How well do first-principles methods describe C14H22N2NiO4S4 (P-1)?

### Volume
| source | value | notes |
|---|---|---|
| r²SCAN+rVV10 | 9.8 Å³/atom | calculated |
| expt. | 10.13 Å³/atom | 100 K, diffraction |